In the lab, Cr2Zr (Fd-3m) shows a = 7.195 Å (C15). r²SCAN gives cubic Laves phase Cr2Zr an a-axis length of 7.093 Å.
r²SCAN predicts that hexagonal close-packed elemental rubidium has an a-axis length of 5.085 Å and a c lattice constant of 8.504 Å.
r²SCAN gives Ba2Ag3ZnAl4 [P-4m2] an a-axis length of 4.580 Å and a c lattice constant of 11.20 Å.
When AgGaS2 (I-42d) is measured, a = 5.757 Å. r²SCAN predicts that tetragonal silver gallium disulfide has an a-axis length of 5.751 Å and a c lattice constant of 10.40 Å.
r²SCAN predicts that I substituting for Te in RbAuTe [P63/mmc] (1 in 8) has an a-axis length of 4.828 Å, a c lattice constant of 10.32 Å, an avg. dopant–NN distance (3 neighbors) of 3.251 Å and a ΔV/V (per-atom volumes) of 2.495 %.
Experimentally, MoO3 (P21/c) has a = 7.425 Å (neutron powder diffraction, on the paper's own axes). PBEsol predicts that β′-MoO3 [P21/c] has an a-axis length of 7.256 Å, a lattice parameter b of 7.649 Å, a c lattice constant of 10.68 Å and a cell angle beta (conventional cell) of 132.6 degrees.
PBEsol predicts that antimony substituting for cobalt in L21 AlCo2Fe (site fraction 1/16) has an a-axis length of 5.697 Å, an avg. dopant–NN distance (8 neighbors) of 2.606 Å and a ΔV/V (per-atom volumes) of 3.805 %.
PBEsol gives V substituting for Co in B2 CoFe [Pm-3m] (1 in 16) (remark: doubtful) an a-axis length of 2.803 Å, an avg. dopant–NN distance (8 neighbors) of 2.430 Å and a ΔV/V (per-atom volumes) of 0.097 %.
r²SCAN gives manganese substituting for vanadium in FeV2W [Fm-3m] (site fraction 1/16) (remark: doubtful: the cells may be in different spin or electronic states, so their differences needn't come from the stated change) an a-axis length of 5.996 Å, an avg. dopant–NN distance (8 neighbors) of 2.584 Å and a ΔV/V (per-atom volumes) of 3.663 %.
rVV10 predicts that germanium substituting for indium (site 3 of 8) in In4S3Se3 [Pm] (site fraction 1/16) has an a-axis length of 9.971 Å, a lattice parameter b of 3.964 Å, a c lattice constant of 13.56 Å, an avg. dopant–NN distance (6 neighbors) of 2.728 Å and a ΔV/V (per-atom volumes) of 0.729 %.
r²SCAN gives V3W3N4 [P4mm] an a-axis length of 2.897 Å and a c lattice constant of 12.38 Å.
r²SCAN predicts that Cu substituting for Pd (next to 3 Co and 9 Pd) in Co2PdNi [P3m1] (12.5% Cu) has an a-axis length of 2.563 Å, a c lattice constant of 16.56 Å, an avg. dopant–NN distance (12 neighbors) of 2.636 Å and a ΔV/V (per-atom volumes) of -1.296 %.